Computed values

Crystal & Space group & System & Method & Remark & Result & experiment \\
\hline
(100) tetragonal Cr₃GeN surface & No. 113 & slab thickness = 7.9 Å & GGA-PBE & doubtful: the average over energy may be far from the value at the Fermi level itself, and can even change the other way & average DOS within approximately ±0.2 eV of the Fermi level 0.997 states/eV per atom & - \\
orthorhombic CoSBr & No. 59 & free-standing 2D crystal, N = 2 layers & vdW-DF-cx & - & E_vac − E_F 5.78 eV & - \\
trigonal manganese telluride (MnTe) & No. 164 & neutral tellurium interstitial (Teᵢ), simulation box of 36 atoms & LDA & - & average DOS within approximately ±0.4 eV of the Fermi level 0.483 states/eV per atom; spin polarization near the Fermi level -1.67 %; net μ_spin per cell 1.054 μ_B; maximum local spin moment 4.179 μ_B & - \\
tetragonal titanium niobium nitride (Ti₃Nb₂N₅) & No. 139 & - & PET-OMAD-S (machine-learned potential) & without LO-TO splitting & ω_max(Γ) 618 cm⁻¹ & - \\
GeBiSbTe4 & R3m & P substituting for Te (next to 3 Bi), 1 in 16 & r2SCAN+rVV10 & - & unit cell dimension a 4.250 angstrom; unit cell dimension c 41.49 angstrom; avg. dopant–NN distance (3 neighbors) 2.714 angstrom; volume change per atom -2.991 % & - \\
monoclinic In₄Se₃S & No. 8 & free-standing 2D crystal, 1 monolayer & r2SCAN+D3(BJ) & doubtful & electron affinity χ 4.20 eV & - \\
trigonal hafnium titanium vanadium nitride (HfTiVN₃) & No. 156 & neutral vanadium vacancy (Vac_V), 24-atom supercell, referenced to the pure elements & PET-OMat-S (machine-learned potential) & - & formation energy E_f 1.26 eV & - \\
(112̄0) rhombohedral Pb₄SnSe₄Te surface & No. 160 & slab thickness = 8.7 Å & GGA-PBEsol & - & mean distance to the closest neighbouring atom 2.848 angstrom; extent of the slab's atomic coordinates along the surface normal 6.850 angstrom; shortest nearest-neighbor distance 2.755 angstrom & - \\
FeAl & - & (110) film, about 8 Å thick, with Ti for the outermost Al & GGA-PBE & - & spin polarization near the Fermi level -29.56 %; maximum local spin moment 1.493 μ_B & - \\
titanium niobium oxide (TiNbO₄) & - & (100)-oriented film, film thickness ca. 13 Å, Miller indices {110} referred to the underlying tetragonal lattice & HSEsol & - & calculated E_g 0.00 eV & - \\
InGa5P6 & Cm & neutral In-on-P antisite (site 1 of 4), 36-atom cell & GGA-PBEsol & - & mean radial shift ⟨Δr⟩ of the defect's first neighbours (negative if inward) 0.177 angstrom; maximum displacement of a host atom from its unrelaxed position 0.247 angstrom & - \\
tetragonal lithium manganese arsenide (LiMnAs) & No. 129 & (100) surface plane, slab thickness = 9.6 Å & GGA-PBEsol & not the ground state & surface energy σ 0.87 J/m² & - \\
tetragonal WSi2 & I4/mmm & V substituting for W, 1 in 9 & GGA-PBE & doubtful: it includes the strain energy of another functional's geometry & substitution energy -0.48 eV & - \\
rhombohedral calcium zinc oxide (CaZnO₂) & No. 166 & (112̄0) surface plane, slab thickness = 8.0 Å & BLYP+D3 & doubtful: it includes the strain energy of another functional's geometry & surface energy σ 1.86 J/m² & - \\
(100) monoclinic Hf₂N₂O surface & No. 12 & slab thickness = 17.8 Å & optB88-vdW & - & valence band maximum below the vacuum level 4.86 eV & - \\
rhombohedral scandium aluminum magnesium oxide (ScAlMgO₄) & No. 160 & - & SevenNet-0 (machine-learned potential) & - & cell volume per atom 11.1 Å³/atom & - \\
GeBi2Sb2Te7 & P3m1 & As substituting for Te (site 2 of 7), 1 in 21 & LDA & doubtful: it includes the strain energy of another functional's geometry & substitution energy 0.70 eV & - \\
orthorhombic tin oxide (SnO) & No. 31 & - & HSE06 & - & calculated E_g 2.08 eV & SnO (P4/nmm): band gap = 0.7 eV \\
InAl4P3As2 & R3m & (11-20) surface, 8.0 Å film & GGA-PBE & - & surface energy σ 0.70 J/m² & - \\
(112̄0) NiAs-type NiS surface & - & slab thickness = 3.4 Å & GGA-PBE & - & average DOS within approximately ±0.4 eV of the Fermi level 1.095 states/eV per atom & - \\
rock salt SrS & No. 225 & - & r2SCAN+D3(BJ) & - & average electron effective mass 0.41 m0 & - \\
monoclinic Sn₂GeSe₆ & No. 12 & free-standing 2D crystal, 1 monolayer & PBE+D3 & - & electron affinity χ 5.45 eV & - \\
rhombohedral Pb₄SnSe₃Te₂ & No. 160 & - & MACE-MPA-0 (machine-learned potential) & - & lowest zone-center optical phonon frequency (negative if imaginary) 12.67 cm⁻¹ & - \\
Sn3CSi12 & I-4m2 & - & r²SCAN & - & cell volume per atom 21.1 Å³/atom & - \\